Calculated properties

DFT (PBEsol) run on ordered Mg0.5Zn0.5Sc [P4mm] finished: bulk modulus B_0 = 58 GPa
DFT (PBEsol) run on Ru2Y3Ge4 [C2/m] finished: bulk modulus B_0 = 112 GPa
EAM (force field) run on Co4Ni [I4/m] finished: bulk modulus B_0 = 177 GPa
PET-MAD-S 1.6 (machine-learned potential) run on InCuAg4 [Amm2] finished: bulk modulus B_0 = 84 GPa
PET-MAD-S 1.6+D3(BJ) (machine-learned potential) run on ordered WSTe0.25Se0.75 [Cm] finished: bulk modulus B_0 = 57 GPa
DFT (PBEsol) run on BiSr2I [R-3m] finished: bulk modulus B_0 = 23 GPa
SevenNet-l3i5 (machine-learned potential) run on BaMgCu2 [R-3m] finished: bulk modulus B_0 = 42 GPa
DFT (PBEsol) run on GaV3O8 [Cm] finished: bulk modulus B_0 = 191 GPa
PET-MAD-S 1.6 (machine-learned potential) run on ordered Cd0.6Zn0.4Te [I-4m2] finished: bulk modulus B_0 = 41 GPa
PET-OMat-S (machine-learned potential) run on KN3 [R-3m] finished: bulk modulus B_0 = 16 GPa [measured: KN3 (I4/mcm): bulk modulus 18.6 GPa (powder, X-ray equation of state)]
DFT (PBEsol) run on Zn2Au2YMg [P-3m1] finished: bulk modulus B_0 = 93 GPa
MACE-MPA-0+D3(BJ) (machine-learned potential) run on ZnBeTe2 [Pna21] finished: bulk modulus B_0 = 56 GPa
EAM (force field) run on TaMoFe4 [P-3m1] finished: bulk modulus B_0 = 216 GPa
Stillinger-Weber (force field) run on Zn2HgS3 [P21] finished: bulk modulus B_0 = 79 GPa
PET-OMat-S (machine-learned potential) run on Pd3NiSi3Ge [Pm] finished: bulk modulus B_0 = 140 GPa
DFT (PBEsol) run on Bi5Se8 [F-43m] finished: bulk modulus B_0 = 29 GPa